Calculated properties

crystal & symmetry & functional & width of each of Ce³⁺'s two emission bands at 300 K [meV] \\
\hline
Sr2Si5N8 & Pmn21 & a calculation of Ce³⁺'s light (PBEsol ΔSCF and a learned potential's force constants) & 239 \\